Calculated properties

cubic BiCaCdNa (F-43m, No. 216)
functional: HSE06
calculated bandgap: 0.27 eV

CdI2-type silicon disulfide
functional: rVV10
volume: 18.7 Å³/atom
experiment: SiS2 (I-42d): volume = 21.34 Å³/atom (diffraction)

tetragonal Al4Co5Mo2Ni (I4/mmm, No. 139)
functional: r2SCAN
DOS within ~0.4 eV of EF: 0.611 states/eV per atom
polycrystalline shear modulus in the Voigt-Reuss-Hill approximation: 121.9 GPa
Hill Young's modulus EH: 308.7 GPa
ω_max(Γ) of the simulation cell: 419.3 1/cm
excess enthalpy over a mechanical mixture of P4/mmm MoNi3Al2 and P4/mmm MoCo3Al2: 9.248 meV/atom
ν_VRH: 0.266

monoclinic AuBiKRb (P21/m, No. 11)
functional: r2SCAN
calculated density: 5.876 g cm⁻³
mean distance to the closest neighbouring atom: 3.160 angstrom
unit-cell edge length a: 6.465 angstrom
unit-cell parameter b: 6.890 angstrom
unit-cell edge length c: 7.102 angstrom
angle β between the conventional lattice vectors a and c: 108.6 deg

InP (P42/mnm)
functional: PET-OMAD-S (machine-learned potential)
remark: without LO-TO splitting
highest phonon wavenumber at q = 0 (without LO–TO splitting): 338 1/cm
experiment: InP (zinc blende, F-43m): highest zone-centre phonon = 302 cm⁻¹ (confocal micro-Raman)

Cs2SiCl4Br2 (I4/mmm)
functional: HSE06
formation energy from the elements: -1.57 eV per atom

orthorhombic gallium tantalate (Cmmm, No. 65), uniaxially strained by +3% along [010]
functional: r2SCAN
volume: 11.2 Å³/atom

Mn2GeSe4 (Cmmm)
functional: HISS
remark: not the ground state
largest local spin magnetic moment μ_spin: 4.598 Bohr magnetons

B2SbAs (P-4m2)
functional: r2SCAN
calculated bandgap: 0.95 eV

Ta3In (P4/mmm)
functional: HSE12s
elastic Debye temperature θD: 304.3 K

monoclinic CdN6 (C2, No. 5), uniaxially strained by +2.4% along [100]
functional: r2SCAN
unit-cell edge length a: 14.27 angstrom
unit-cell parameter b: 5.401 angstrom
unit-cell edge length c: 5.443 angstrom
calculated density: 3.204 g cm⁻³
mean distance to the closest neighbouring atom: 1.318 angstrom
shortest bond length from N to its first coordination sphere: 1.146 angstrom
experiment: unstrained CdN6 (orthorhombic, Pbca): density = 3.24 g/cm³ (298 K)

orthorhombic cobalt phosphosulfide (Pmn21, No. 31), under uniaxial strain of +2% in the [100] direction, other dimensions fixed
functional: HSE06
remark: without LO-TO splitting
highest phonon wavenumber at q = 0 (without LO–TO splitting): 497 1/cm

Ca3Pt4Zn (I4/mmm)
functional: r2SCAN+D3(BJ)-ATM
volume: 18.4 Å³/atom

rhombohedral Hg3PbSeTe3 (R3m, No. 160)
functional: PET-OMat-S (machine-learned potential)
volume: 37.9 Å³/atom

tetragonal CdKLiS2 (I-4m2, No. 119)
functional: HSE06
calculated bandgap: 2.96 eV

tetragonal Au2Cu2SbSn (I4mm, No. 107), (001)-plane biaxial strain: +2%, cell clamped out of plane
functional: r2SCAN
mean distance to the closest neighbouring atom: 2.712 angstrom
shortest bond length from Sb to its first coordination sphere: 2.820 angstrom
d_max from Sb to its first coordination shell: 3.045 angstrom

Cs2Li4Br5Cl (I-42m)
functional: PBEsol
lowest Γ-point phonon frequency excluding acoustic modes (imaginary reported as negative): 46.40 1/cm

monoclinic Lu3S4 (C2/m, No. 12)
functional: PBEsol
volume: 21.6 Å³/atom

Fe2Co3Ge (P-3m1)
functional: TM
DOS within ~0.2 eV of EF: 0.661 states/eV per atom
spin polarisation of the electronic states near the Fermi level: -47.34 %
largest local spin magnetic moment μ_spin: 2.869 Bohr magnetons

rhombohedral Ga4InN5 (R3m, No. 160)
functional: PBEsol
volume: 12.2 Å³/atom

hexagonal tricobalt nitride (P6322, No. 182)
functional: PBEsol
lowest Γ-point phonon frequency excluding acoustic modes (imaginary reported as negative): 148.1 1/cm

tetragonal FeRh2Sc3 (P4/mmm, No. 123)
functional: HSE03
remark: doubtful
bulk modulus B0: 113 GPa

trigonal Al2C4Mo3V3 (P-3m1, No. 164)
functional: PBEsol
C33: 371.2 GPa
C44: 148.6 GPa
ν_VRH: 0.243
vL (polycrystal): 7.785 km/s
isotropic aggregate VS: 4.538 km/s
elastic Debye temperature θD: 664.1 K

cubic Al3Ni5 (Im-3m, No. 229)
functional: MACE-MPA-0 (machine-learned potential)
lowest Γ-point phonon frequency excluding acoustic modes (imaginary reported as negative): -25.57 1/cm

tetragonal CuMoNb2Ru4 (P4/mmm, No. 123)
functional: PBEsol
C33: 306.7 GPa
C44: 124.5 GPa
ν_VRH: 0.382
vL (polycrystal): 5.726 km/s
isotropic aggregate VS: 2.503 km/s
elastic Debye temperature θD: 345.5 K

orthorhombic PdZr2 (Fmmm, No. 69)
functional: r2SCAN
unit-cell edge length a: 4.714 angstrom
unit-cell parameter b: 4.719 angstrom
unit-cell edge length c: 10.80 angstrom
calculated density: 7.985 g cm⁻³
mean distance to the closest neighbouring atom: 2.899 angstrom
average distance between Zr and its 14 nearest neighbours: 3.176 angstrom
experiment: PdZr2 (amorphous): density = 7.97 g/cm³ (melt-spun metallic glass, nominal composition)

In4Se3S (Pm)
functional: vdW-DF-C09
formation energy from the elements: -0.54 eV per atom

orthorhombic AsCa2Mn4N2P (Amm2, No. 38)
functional: HSE06
remark: not the ground state
calculated bandgap: 0.00 eV

SrPbHf2S4O2 (Imm2)
functional: r2SCAN
mean electronic dielectric constant ε∞: 6.858
n∞ (orientational average): 2.619

tetragonal Al8NiSc2 (P4/mmm, No. 123)
functional: LDA
volume: 15.8 Å³/atom

monoclinic HgMg2SeTe2 (Cm, No. 8), keeping the Cd2HgSeTe2 lattice
functional: HSE06
lowest Γ-point phonon frequency excluding acoustic modes (imaginary reported as negative): 38.24 1/cm

trigonal Mo3S2Se2Te2 (P3m1, No. 156)
functional: r2SCAN+rVV10
calculated bandgap: 0.00 eV